Task: estimate the r2SCAN+SOC result for Hg3CdSe4 (space group Pmn21) (remark: The undoped crystal's own electrons and holes change the coefficient by 10 μV/K or more up to 10¹⁹ per cm³ at 300 K, up to 10²⁰ at 600 K and up to 10²⁰ at 900 K, and the second set's often at heavier doping and lower temperature too. Those values, of which some even have their sign reversed, hang on the gap, and on giving electrons and holes the same relaxation time. r2SCAN can close a real gap. HSE06 gives these bands a gap of 0.21 eV).
Answer: undoped Seebeck coefficient at room temperature -81 μV K⁻¹, undoped Seebeck coefficient at 600 K -75 μV K⁻¹ and undoped Seebeck coefficient at 900 K -72 μV K⁻¹

Task: estimate the PBEsol result for full-Heusler GaFeCo2.
Answer: resistivity ρ at 300 K 6.1 μΩ·cm
In experiments on it, the resistivity is 20 μΩ cm (polycrystal, 295 K, DC four-terminal).

Q: What does r2SCAN+U give for CaMnTeO6 (space group P312)?
A: The computed minimum direct band gap is 3.09 eV and the computed band gap including spin-orbit coupling is 2.98 eV.

Task: estimate the r2SCAN+rVV10 result for Ca5Te4Se (space group Immm).
Answer: computed minimum direct band gap 2.15 eV and computed band gap including spin-orbit coupling 1.64 eV

Q: What does r2SCAN and r2SCAN+rVV10 give for WOCl4 (space group No. 79) (remark: signs depend on the cell's orientation)?
A: The linear electrooptic coefficient r33 (electronic only) is 1.92 pm/V, the linear electrooptic coefficient r13 (electronic only) is 1.31 pm/V, the linear electrooptic coefficient r51 (electronic only) is 1.46 pm/V and the linear electrooptic coefficient r41 (electronic only) is 0.00 pm/V.

Q: What does r2SCAN+rVV10 give for trigonal Ge2Sb2Te5 (at 300 K)?
A: The κ_lat (a axis) is 1.9 W/mK, the κ_L along b is 1.9 W/mK and the phonon thermal conductivity parallel to c is 0.64 W/mK.
In experiments on Ge2Sb2Te5 (P-3m1), the thermal conductivity is 0.47 W/(m K) (film, 295 K, less the electrons' part, time-domain thermoreflectance) and the thermal conductivity is 0.45 W/(m K) (film, 300 K, less the electrons' part, total conductivity less the Wiedemann-Franz electronic part).

Task: estimate the HSE06+SOC result for electrons in CdZn4Se5 (space group I-4m2).
Answer: S (300 K, doping 1e+18 cm⁻³) -236 μV K⁻¹, S (300 K, doping 1e+19 cm⁻³) -83 μV K⁻¹ and S (300 K, doping 1e+20 cm⁻³) -22 μV K⁻¹

Task: estimate the r2SCAN+rVV10 result for VSb2Se4 (space group No. 12) (remark: without LO-TO splitting).
Answer: ω_max(Γ) 244 cm⁻¹